Simulation summary

compound & space group & case & theory & remark & result & experiment \\
\hline
Au2InGa2 & P63/mmc & neutral Ga-on-In antisite, 30-atom cell & DFT (r2SCAN) & - & mean outward shift of the defect site's first shell of neighbours -0.100 Å; largest shift of a host atom 0.102 Å & - \\
V-Pt compound VPt3 & P63/mmc & copper atom occupying a platinum lattice site (Cu_Pt), 1 out of 18 & hybrid DFT (HSE06) & doubtful: the cells may be in different spin or electronic states, so their differences needn't come from the stated change & density of states within about 0.4 eV of the Fermi level 0.510 states/eV per atom; spin polarisation near the Fermi level 27.77 %; net spin moment of the cell 7.956 μB; largest spin moment on one atom 1.712 μB & - \\
strontium platinum arsenide (SrPtAs) & P-6m2 & (11-20) face, 8.5 Å thick & HSEsol & - & calculated band gap 0.00 eV & bulk SrPtAs (P63/mmc): band gap 0 eV (a metal, no gap) \\
Zr2Te3Se & Cm & - & vdW-DF3-opt2 & - & volume 25.2 Å³ per atom & - \\
potassium bromide (KBr2) & C2/m & - & DFT-PBEsol & - & volume 40.3 Å³ per atom & - \\
Ba-In-Bi compound BaIn3Bi2 & C2/m & (110) face, 10.6 Å thick & DFT (r2SCAN) & - & work function 3.51 eV & - \\
SbAlTe3 & P-1 & (001) face, 21.5 Å thick & N12-SX & - & ionization energy 4.43 eV & - \\
Ca-Rh-Pt-Ga compound CaRhPtGa2 & P4/nmm & (100) face, 6.4 Å thick & hybrid DFT (HSE06) & doubtful & density of states within about 0.2 eV of the Fermi level 0.233 states/eV per atom & - \\
copper niobium oxide (Cu3Nb2O8) & P-1 & - & PBEsol+DMFT & not the ground state & largest lasting moment of a d shell in the paramagnet 0.927 μB; largest instantaneous moment of a d shell 0.979 μB & - \\
Bi2O2BrI & P4mm & - & rVV10 & - & hole mass (harmonic mean over directions) 0.728 m_e; shear modulus (Hill average) 21.83 GPa; Young's modulus (Hill average) 55.21 GPa; elastic constant C11 105.4 GPa; elastic constant C12 47.93 GPa & - \\
lanthanum iridium platinum silicide (La2IrPt3Si4) & P-4m2 & palladium atom occupying a platinum lattice site (Pd_Pt) (4-fold site), 1 out of 12 & DFT (r2SCAN) & - & lattice constant a 4.243 Å; lattice constant c 10.02 Å; mean distance from the doped site to its 4 nearest neighbours 2.485 Å; change in volume per atom 0.242 % & - \\
In4TeS3 & Pm & - & DFT (LDA) & doubtful: it includes the strain energy of another functional's geometry & formation energy -0.48 eV per atom & - \\
vanadium cadmium chloride (V2CdCl6) & C2/m & chromium atom occupying a vanadium lattice site (Cr_V), 1 out of 6 & PBEsol+DMFT & not the ground state & largest lasting moment of a d shell in the paramagnet 3.938 μB; largest instantaneous moment of a d shell 3.982 μB & - \\
strontium cobalt antimonide (SrCo2Sb2) & I4/mmm & - & DFT-PBEsol & - & formation energy -0.38 eV per atom & - \\
Mg-Y-Al compound MgYAl & P63/mmc & (10-10) face, 17.4 Å thick & DFT (r2SCAN) & - & mean distance to the nearest neighbour 2.978 Å; distance between the film's outermost nuclei 16.30 Å; shortest distance between two atoms 2.917 Å & - \\
Co & - & (0001) film, approx. thickness 10 Å, Rh instead of the outermost Co & MS1 & - & work function 5.13 eV & - \\
rhodium zinc antimonide (Rh3Zn2Sb) & P-3m1 & - & DFT-PBEsol & - & volume 14.3 Å³ per atom & - \\
yttrium silicide (Y3Si2) & P4/mbm & aluminum atom occupying a silicon lattice site (Al_Si), 6.25% Al doping & DFT (r2SCAN) & - & density of states within about 0.4 eV of the Fermi level 0.767 states/eV per atom & - \\
cubic RbCdF3 & Pm-3m & Ag substituting for Cd, 1 in 7 & DFT (r2SCAN) & - & substitution energy 3.65 eV & - \\
MgRh3In2 & P-3m1 & - & MVS & - & density of states within about 0.2 eV of the Fermi level 0.222 states/eV per atom & - \\
La2Pd6In & P-3m1 & (10-11) surface, 3.9 Å film & SG4 & - & density of states within about 0.2 eV of the Fermi level 0.537 states/eV per atom & - \\
Cd2ZnSSe2 & P3m1 & neutral missing selenium atom (V_Se) (site 2 of 4), supercell size: 36 atoms & DFT (r2SCAN) & - & calculated widest gap near the Fermi level 1.207 eV; calculated gap between filled and empty levels 1.207 eV & - \\
Mg7In2 & P-31m & - & PBEsol+D3(BJ) & doubtful & density of states within about 0.2 eV of the Fermi level 0.327 states/eV per atom & - \\
strontium palladium phosphide (SrPdP) & P-6m2 & (11-20) face, 8.2 Å thick & SevenNet-0 (machine-learned potential) & - & surface energy 0.74 J/m² & - \\
stannite Cu2CdSnTe4 & - & - & PBEsol+U & - & calculated widest gap near the Fermi level 0.381 eV; calculated gap between filled and empty levels 0.096 eV & - \\
potassium lithium tin telluride (K2Li2SnTe4) & Fmm2 & (110) face, 17.3 Å thick & vdW-DF-cx & - & ionization energy 5.50 eV & - \\
Ca-Sc-Pd compound CaSc2Pd2 & P4/mbm & (100) face, 7.8 Å thick & hybrid DFT (HSE06) & doubtful: it includes the strain energy of another functional's geometry & surface energy 1.10 J/m² & - \\
CdZn2HgSTe3 & Amm2 & - & DFT-PBEsol & - & formation energy -0.36 eV per atom & - \\
lanthanum cobalt silicide (LaCoSi3) & I4mm & (100) face, 6.2 Å thick & WC & - & work function 3.77 eV & - \\
beryllium oxide (BeO) & P42/mnm & antimony atom occupying a beryllium lattice site (Sb_Be), 1 out of 32 & r2SCAN+D3(BJ)-ATM & - & net spin moment of the cell 1 μB; largest spin moment on one atom 0.155 μB & - \\
rubidium scandium chromium oxide (RbScCr2O8) & C2/m & - & DFT (r2SCAN) & - & lattice constant a 9.058 Å; lattice constant b 5.607 Å; lattice constant c 8.097 Å & - \\
Co-Pd-Ni compound Co2Pd3Ni & P3m1 & (11-20) face, 6.6 Å thick & EAM (force field) & - & surface energy 1.82 J/m² & - \\